Simulation summary

Ruddlesden-Popper SnBa₂O₄ in I4/mmm, No. 139
functional: PBE
remark: without LO-TO splitting
highest zone-center phonon frequency: 557 cm⁻¹

WSSe, free-standing 2D crystal, under an in-plane biaxial strain of +2%
functional: PET-OMat-S (machine-learned potential)
remark: without LO-TO splitting
highest zone-center phonon frequency: 404 cm⁻¹

low quartz (SiO₂), under biaxial strain of -1% in the (0001) plane
functional: non-SCC DFTB (tight binding)
remark: without LO-TO splitting
highest zone-center phonon frequency: 1174 cm⁻¹
observed: unstrained SiO2 (P3221): highest zone-centre phonon 1157 cm⁻¹ (1.5 K, infrared reflectivity fit)

tetragonal TiPbO₃ in P4mm, No. 99
functional: PBEsol
remark: without LO-TO splitting
highest zone-center phonon frequency: 653 cm⁻¹
observed: highest zone-centre phonon 626.8 cm⁻¹ (tetragonal perovskite, ceramic, 300 K, unpolarised Raman)